Calculated properties

Formula & Symmetry & Functional & Remark & Result & experimental value \\
\hline
NaNb$_3$Se$_6$ (sodium niobium selenide) & P$\bar{6}$2m, No. 189 & r²SCAN+rVV10 & the magnetic order is undecided & largest atomic magnetic moment 0.44 μ_B; magnetic polarization J 0.05 T; modulus of the electron spin polarization P(E$_F$) 48 %; E(lowest non-FM order) − E(FM) 0.0 meV per magnetic atom & - \\
Ta-Mn-Fe compound Ta$_2$Mn$_3$Fe & P6$_3$/mmc, No. 194 & DFT (r2SCAN) & - & largest atomic magnetic moment 2.25 μ_B; magnetic polarization J 0.00 T; modulus of the electron spin polarization P(E$_F$) 0.0 %; E(lowest non-FM order) − E(FM) -56.4 meV per magnetic atom & - \\
Na4CuMn5O10 & P-1 & DFT (r2SCAN) & - & largest atomic magnetic moment 3.26 μ_B; magnetic polarization J 0.00 T; E(lowest non-FM order) − E(FM) -70 meV per magnetic atom & - \\
Cs$_2$RbCrO$_4$ (cesium rubidium chromium oxide) & P2$_1$, No. 4 & r²SCAN+U & the magnetic order is undecided & largest atomic magnetic moment 0.77 μ_B; magnetic polarization J 0.07 T; E(lowest non-FM order) − E(FM) 0.0 meV per magnetic atom & - \\
ScNi2B2 & I4/mmm & DFT (r2SCAN) & the magnetic order is undecided & largest atomic magnetic moment 0.12 μ_B; magnetic polarization J 0.07 T; modulus of the electron spin polarization P(E$_F$) 13 %; E(lowest non-FM order) − E(FM) 1 meV per magnetic atom & - \\
U$_2$MoOsC$_4$ (uranium molybdenum osmium carbide) & Pmn2$_1$, No. 31 & DFT (r2SCAN) & - & largest atomic magnetic moment 0.98 μ_B; magnetic polarization J 0.26 T; modulus of the electron spin polarization P(E$_F$) 51 %; E(lowest non-FM order) − E(FM) 6 meV per magnetic atom & - \\
EuB2O2S2 & C2/c & DFT (r2SCAN) & the magnetic order is undecided & largest atomic magnetic moment 6.85 μ_B; magnetic polarization J 0.68 T; E(lowest non-FM order) − E(FM) 1 meV per magnetic atom & - \\
TiNi8Ga & P4/m & r²SCAN+rVV10 & the magnetic order is undecided & largest atomic magnetic moment 0.43 μ_B; magnetic polarization J 0.27 T; modulus of the electron spin polarization P(E$_F$) 54 %; E(lowest non-FM order) − E(FM) 1.6 meV per magnetic atom & - \\
ReClF$_3$ & P4/nmm, No. 129 & r²SCAN+rVV10 & - & largest atomic magnetic moment 1.30 μ_B; magnetic polarization J 0.00 T; E(lowest non-FM order) − E(FM) -142 meV per magnetic atom & - \\
MgMnPt2 & I4/mmm & DFT (r2SCAN) & - & largest atomic magnetic moment 4.10 μ_B; magnetic polarization J 0.00 T; modulus of the electron spin polarization P(E$_F$) 0.0 %; E(lowest non-FM order) − E(FM) -64 meV per magnetic atom & - \\
LiSr2CoN2 & P42/mnm & DFT (r2SCAN) & - & largest atomic magnetic moment 1.58 μ_B; magnetic polarization J 0.22 T; E(lowest non-FM order) − E(FM) 10 meV per magnetic atom & - \\
Li$_2$NiFe$_2$O$_5$ (lithium nickel iron oxide) & C2/c, No. 15 & r²SCAN+U & - & largest atomic magnetic moment 3.95 μ_B; magnetic polarization J 0.00 T; E(lowest non-FM order) − E(FM) -133 meV per magnetic atom & - \\
MnO & P63/mmc & r²SCAN+U & - & largest atomic magnetic moment 4.09 μ_B; magnetic polarization J 0.00 T; E(lowest non-FM order) − E(FM) -90 meV per magnetic atom & MnO (Fm-3m): ordered moment 4.61 μB (for Mn, at 2 K, by neutron diffraction, on a powder) \\
LiEuCl$_3$ (lithium europium chloride) & R3c, No. 161 & r²SCAN+rVV10 & - & largest atomic magnetic moment 6.87 μ_B; magnetic polarization J 0.70 T; E(lowest non-FM order) − E(FM) 1 meV per magnetic atom & - \\
nickel dihydroxide (Ni(OH)$_2$) & R$\bar{3}$m, No. 166 & r²SCAN+rVV10 & - & largest atomic magnetic moment 1.67 μ_B; magnetic polarization J 0.00 T; E(lowest non-FM order) − E(FM) -2 meV per magnetic atom & Ni(OH)2 (beta, brucite type, P-3m1): ordered moment 2 μB (powder, for Ni, neutron diffraction) \\
ZnMn$_2$PN$_4$ & I$\bar{4}$2m, No. 121 & DFT (r2SCAN) & - & largest atomic magnetic moment 3.49 μ_B; magnetic polarization J 0.00 T; modulus of the electron spin polarization P(E$_F$) 0.0 % & - \\
Li2CrMn2As3 & R-3m & DFT (r2SCAN) & - & largest atomic magnetic moment 4.02 μ_B; magnetic polarization J 0.00 T; E(lowest non-FM order) − E(FM) -144.3 meV per magnetic atom & - \\
CuCo(TeO3)2 & P21/c & DFT (r2SCAN) & - & largest atomic magnetic moment 2.56 μ_B; magnetic polarization J 0.00 T; E(lowest non-FM order) − E(FM) -4 meV per magnetic atom & - \\
KNaGdTaO$_5$ & P4/nmm, No. 129 & DFT (r2SCAN) & - & largest atomic magnetic moment 6.90 μ_B; magnetic polarization J 0.62 T; E(lowest non-FM order) − E(FM) 0.0 meV per magnetic atom & - \\
O3-NaVO$_2$ & - & DFT (PBE) & - & largest atomic magnetic moment 1.34 μ_B; magnetic polarization J 0.00 T; modulus of the electron spin polarization P(E$_F$) 0.0 %; E(lowest non-FM order) − E(FM) -61 meV per magnetic atom & NaVO2 (C2/m): ordered moment 0.98 μB (powder, for V) \\
Ba$_2$NiSbO$_6$ & R$\bar{3}$m, No. 166 & r²SCAN+U & - & largest atomic magnetic moment 1.73 μ_B; magnetic polarization J 0.00 T; E(lowest non-FM order) − E(FM) -9 meV per magnetic atom & - \\
CsVF$_3$ (cesium vanadium fluoride) & P6$_3$/mmc, No. 194 & r²SCAN+U & - & largest atomic magnetic moment 2.26 μ_B; magnetic polarization J 0.00 T; E(lowest non-FM order) − E(FM) -53.5 meV per magnetic atom & - \\
BaMn$_2$Sb$_2$ (barium manganese antimonide) & I4/mmm, No. 139 & DFT (r2SCAN) & - & largest atomic magnetic moment 4.15 μ_B; magnetic polarization J 0.00 T; E(lowest non-FM order) − E(FM) -307 meV per magnetic atom & ordered moment 3.83 μB (tetragonal ThCr2Si2-type, single crystal, for Mn, 6 K, single-crystal neutron diffraction) \\
RbFeSi$_2$O$_6$ & P1, No. 1 & r²SCAN+U & - & largest atomic magnetic moment 3.73 μ_B; magnetic polarization J 0.00 T; E(lowest non-FM order) − E(FM) -126.4 meV per magnetic atom & - \\